Computed values

crystal	space group	case	theory	remark	volume per atom [Å^3/atom]	measured
CO2	No. 62	-	rev-vdW-DF2	-	14.7	CO2 (Pa-3): volume = 14.82 Å³/atom (150 K, diffraction)
Mg2Hg3SSe4	No. 160	-	BEEF-vdW	-	29.0	-
CuIn3Sb2Se2	No. 115	-	DFT (r2SCAN)	-	29.7	-
AcLaTl2Te3Se	No. 12	-	DFT (PBEsol)	-	36.0	-
Zr4N3	No. 65	(001) in-plane biaxial strain of -2.4%	DFT (PBEsol)	-	13.1	-
Mg3Y3RhAgAu	No. 174	-	DFT (r2SCAN)	-	22.3	-
Al6Se5S	No. 156	-	PET-OMAD-S+D3(BJ) (machine-learned potential)	-	22.8	-
HfTa6P4	No. 187	-	DFT (r2SCAN)	-	16.1	-
BaCu2TiS4	No. 23	under 4.5 GPa	DFT (PBEsol)	-	19.7	-
Mg2BO3F	No. 167	-	DFT (PBEsol)	-	16.0	Mg2BO3F (Pnma): volume = 9.69 Å³/atom (diffraction)
Ba2Ni3P3	Immm	-	DFT (r2SCAN)	-	20.9	-
GeInSbTe4	No. 8	-	rev-vdW-DF2	-	30.9	-
Co3Pd	No. 187	treated as non-magnetic	WC	-	11.3	-
Co2Ag2CuNi	No. 12	-	DFT (r2SCAN)	-	13.2	-
Zr2Mo2CN3	No. 44	-0.5% [010] uniaxial strain	DFT (PBEsol)	-	11.1	-
PbRuO3	No. 62	under 6 GPa	DFT (r2SCAN)	doubtful	12.0	-